## Ba4SeO3 (space group Pm-3m, cubic)
PBEsol results
modulus of rigidity (Hill average): 32.35 GPa
VRH-averaged elastic modulus E: 81.84 GPa
highest phonon frequency at q = 0 for the cell used in the calculation: 222.8 cm⁻¹
ν_VRH: 0.265
aggregate compressional wave velocity VP: 4.280 km s⁻¹
aggregate shear-wave velocity VS: 2.420 km s⁻¹

## Al2PSb (space group P-4m2)
PET-OMAD-S (machine-learned potential) results
modulus of rigidity (Hill average): 33.17 GPa
VRH-averaged elastic modulus E: 85.02 GPa
elastic tensor component C11: 116.0 GPa
elastic tensor component C12: 30.33 GPa
elastic tensor component C13: 48.90 GPa
elastic tensor component C33: 95.70 GPa

## β-SnTe
PET-OMAD-S (machine-learned potential) results
modulus of rigidity (Hill average): 21.67 GPa
VRH-averaged elastic modulus E: 55.76 GPa
elastic tensor component C11: 123.2 GPa
elastic tensor component C12: 3.69 GPa
elastic tensor component C44: 9.21 GPa
ν_VRH: 0.286
experiment: shear modulus 20.8 GPa (isotropic average of measured elastic constants), Young's modulus 51.2 GPa (ultrasonic pulse echo), C11 112.5 GPa (298 K), C12 7.5 GPa (298 K), C44 11.72 GPa (298 K), Poisson's ratio 0.3 (ultrasonic pulse echo)

## half-Heusler CdLiAs
PBEsol results
modulus of rigidity (Hill average): 32.48 GPa
VRH-averaged elastic modulus E: 80.89 GPa
elastic tensor component C11: 89.71 GPa
elastic tensor component C12: 34.48 GPa
elastic tensor component C44: 36.20 GPa
highest phonon frequency at q = 0 for the cell used in the calculation: 311.9 cm⁻¹

## SnZrS4 (space group I-4, tetragonal)
PBEsol results
modulus of rigidity (Hill average): 5.80 GPa
VRH-averaged elastic modulus E: 14.72 GPa
elastic tensor component C11: 15.50 GPa
elastic tensor component C12: 3.52 GPa
elastic tensor component C13: 13.61 GPa

## rock-salt NaH
PBE results
modulus of rigidity (Hill average): 19.37 GPa
VRH-averaged elastic modulus E: 45.53 GPa
elastic tensor component C11: 44.15 GPa
elastic tensor component C12: 12.97 GPa
elastic tensor component C44: 22.40 GPa

## wurtzite InN (space group P63mc)
PBEsol results
modulus of rigidity (Hill average): 54.20 GPa
VRH-averaged elastic modulus E: 143.6 GPa
elastic tensor component C11: 215.8 GPa
elastic tensor component C12: 107.7 GPa
elastic tensor component C13: 88.94 GPa
elastic tensor component C33: 223.0 GPa
experiment: C12 104 GPa (wurtzite, 300 K); InN (P63mc): C11 225 GPa (film, grazing-incidence inelastic x-ray scattering), C13 108 GPa (film, grazing-incidence inelastic x-ray scattering), C33 265 GPa (film, grazing-incidence inelastic x-ray scattering)

## AgNaCl2 (space group P4/mmm, tetragonal)
PBEsol results
modulus of rigidity (Hill average): 13.20 GPa
VRH-averaged elastic modulus E: 35.80 GPa
highest phonon frequency at q = 0 for the cell used in the calculation: 216.8 cm⁻¹
enthalpy of mixing ΔH_mix from the Fm-3m end members AgCl and NaCl: -2.108 meV per atom
ν_VRH: 0.356
aggregate compressional wave velocity VP: 3.826 km s⁻¹